Computed values

r2SCAN+rVV10 predicts that the (111) surface of Ag<sub>2</sub>S<sub>3</sub>Te in Cc, monoclinic has a surface energy of 0.5 J/m².
r2SCAN+rVV10 gives Bi<sub>4</sub>Hf<sub>5</sub> in P6<sub>3</sub>/mcm, hexagonal a density of 13.84 g/cm³, a cohesive energy of 4.99 eV/atom and a states at Fermi level of 0.61 per eV per atom.
phonons alone in r2SCAN, at 300 K predicts that BSc<sub>5</sub>Se<sub>4</sub> in R-3m, rhombohedral (spin-orbit: if heavy) has a phonon-limited resistivity at 300 K in r2SCAN, with any correction for spin-orbit coupling of 67.85 μΩ cm and a mean free path of electrons at 300 K in r2SCAN, with any correction for spin-orbit coupling of 4.2 nm.
Boltzmann equation in r2SCAN predicts that Li<sub>3</sub>O<sub>6</sub>SbZn<sub>2</sub> in C2/m, monoclinic has a mean width of the phonons, as a share of their frequency, at 300 K by the Boltzmann equation in r2SCAN of 11.56 %.
r²SCAN predicts that the (110) surface of PrPd4Sb2 in P42/mnm has a surface energy of 1.1 J/m².
rev-vdW-DF2 gives AsGeTe in C2/m, monoclinic a formation energy of 0.0 eV per atom.
r2SCAN+rVV10 predicts that orthorhombic NdNiGa2 in Cmmm (remark: 4f levels left out) has a computed band gap of 0.0 eV.
r²SCAN predicts that Hf<sub>5</sub>N<sub>5</sub>Zr in C2/m, monoclinic has a volume of 13 Å³ per atom.
HSE predicts that AuGaSeTe in Cc, monoclinic has a computed least direct gap of 1.98 eV.
the Boltzmann equation for a metal (r2SCAN, scaled by Ziman's formula, with PBEsol's spin-orbit correction) predicts that AsHf<sub>3</sub>N in Cmcm, orthorhombic has a phonon-limited resistivity at 77 K by Ziman's formula in r2SCAN, with any correction for spin-orbit coupling of 5.45 μΩ cm.
HSE predicts that K<sub>3</sub>NbO<sub>4</sub> in I-42m, tetragonal has a formation energy of -2.2 eV per atom.
r²SCAN gives rutile VO2 in P42/mnm (no spin) a volume of 10 Å³ per atom. In the lab, VO2 (P42/mnm) shows a volume of 9.77 Å³/atom (diffraction).
r2SCAN+U with independent particles and r2SCAN+U's gap, at long wavelengths gives double perovskite MnNiO<sub>6</sub>Sc<sub>2</sub> (gap: own, wavelength: 413, thickness: 200) a long-wave refractive index by independent particles of 2.50 and a long-wave birefringence by independent particles of 0.087.
r²SCAN predicts that the (011) surface of GeO<sub>6</sub>Po<sub>2</sub> in P2<sub>1</sub>/c, monoclinic has an ionization energy of 6.7 eV.
r2SCAN+rVV10 predicts that the (111) surface of cubic BaCl<sub>2</sub> in Fm-3m, cubic has an ionization energy of 7.5 eV.
Boltzmann equation in r2SCAN+rVV10, with Sr's mass set to 40.1 gives AsClSr<sub>2</sub> in R-3m, rhombohedral (temperature: 300, mass of: Sr, mass: 40.1) a mean lattice thermal conductivity at 300 K by the Boltzmann equation in r2SCAN, with one element's mass changed of 1.93 W/(m K), a lattice thermal conductivity in its best direction at 300 K by the Boltzmann equation in r2SCAN, with one element's mass changed of 2.18 W/(m K), a lattice thermal conductivity in its worst direction at 300 K by the Boltzmann equation in r2SCAN, with one element's mass changed of 1.43 W/(m K), a ratio of the best direction's lattice thermal conductivity to the worst's at 300 K by the Boltzmann equation in r2SCAN, with one element's mass changed of 1.53, a mean lattice thermal conductivity with one isotope of each element at 300 K by the Boltzmann equation in r2SCAN, with one element's mass changed of 1.94 W/(m K) and a mean width of the phonons, as a share of their frequency, at 300 K by the Boltzmann equation in r2SCAN, with one element's mass changed of 3.61 %.
r²SCAN predicts that BiScSe in Pnma, orthorhombic has a bulk modulus of 42 GPa.
HSE gives ilmenite-type GeMnO<sub>3</sub> in R-3, rhombohedral a computed least direct gap of 3.60 eV and a computed band gap with spin-orbit coupling of 3.50 eV.
r²SCAN predicts that Bi<sub>2</sub>NiO<sub>6</sub> in P4<sub>2</sub>/mnm, tetragonal has a free path beyond which half of the heat is carried at 300 K by the Boltzmann equation in r2SCAN of 52.5 nm and a share of the heat-carrying phonons' scattering that is by four-phonon collisions at 300 K by the Boltzmann equation in r2SCAN of 7.0 %.
AMSET without the carriers' screening of phonons (r2SCAN's bands fitted to HSE06's, with spin-orbit coupling) predicts that Cu2ZnSiTe4 in I-4 (temperature: 600, bands: hse06, carriers: electrons, doping: 19) has a rate at which polar phonons scatter electrons in the pure crystal at 600 K of 28.8 per ps and a Seebeck coefficient with 10¹⁹ electrons per cm³ at 600 K by AMSET of -294 μV/K.
r²SCAN predicts that CTiV<sub>2</sub> in Cmmm, orthorhombic has a formation energy of -0.4 eV per atom.
the Boltzmann equation for a metal (on r2SCAN's electron-phonon coupling, with PBEsol's spin-orbit correction) predicts that B11 AuTi has a mean free path of electrons at 300 K in r2SCAN, with any correction for spin-orbit coupling of 8.0 nm, a phonon-limited resistivity at 300 K in r2SCAN, with any correction for spin-orbit coupling of 18.34 μΩ cm, a resistivity at 300 K of a square wire 8 nm wide in r2SCAN, with any correction for spin-orbit coupling of 27.0 μΩ cm, a Drude lifetime of the electrons at 300 K in r2SCAN, with any correction for spin-orbit coupling of 16.9 fs, a ratio of the highest to the lowest resistivity by direction in r2SCAN, with any correction for spin-orbit coupling of 2.90 and a phonon-limited resistivity at 300 K along the best direction in r2SCAN, with any correction for spin-orbit coupling of 14.34 μΩ cm.
G0W0@r2SCAN, before the exciton predicts that GaLiO<sub>2</sub> in Pna2<sub>1</sub>, orthorhombic has a computed band gap by G0W0, before the exciton of 6.20 eV.
r²SCAN predicts that GaLa<sub>5</sub>Sn<sub>2</sub> in I4/mcm, tetragonal has a width of the hyperbolic range of photon energy of 0.00 eV, a chroma C* of 0.0, a lightness L* of 76.3, a redness a* of 0.00, a yellowness b* of 0.0 and a least plasma energy over polarisations of 1.38 eV.
r2SCAN+rVV10 gives TaCoSi in Pnma a density of 11.45 g/cm³, an energy above competing phases of -118 meV/atom, a cohesive energy of 6.74 eV/atom and a states at Fermi level of 0.22 per eV per atom.
r²SCAN predicts that B<sub>4</sub>CaTa in P6/mmm, hexagonal has a width of the hyperbolic range of photon energy of 0.00 eV, a chroma C* of 13, a lightness L* of 77, a redness a* of -2, a yellowness b* of 13 and a least plasma energy over polarisations of 3.37 eV.
r2SCAN+rVV10 predicts that MgBe2Te3 in Cmc21 has a shear modulus of 27 GPa and a Young's modulus of 69 GPa.
r²SCAN predicts that the (001) surface of Pd2Se3 in Pmmn has a surface energy of 0.0 J/m².
r²SCAN gives LiEuSn in Pnma a bulk modulus of 35 GPa.
r²SCAN predicts that Ba<sub>2</sub>Bi<sub>3</sub> in Immm, orthorhombic has a bulk modulus of 35 GPa.
HSE06+D3 gives orthorhombic SmPdH3 in Cmcm (remark: 4f moments left out) a magnetic moment of 0.0 μB per atom.
r2SCAN+U with independent particles and r2SCAN+U's gap, where absorption reaches 1 per μm gives Mg<sub>2</sub>MnO<sub>6</sub>W in R3, rhombohedral (remark: by direct transitions alone, 0.07 eV above the indirect gap) a photon energy at which absorption reaches 1 per μm of 2.50 eV.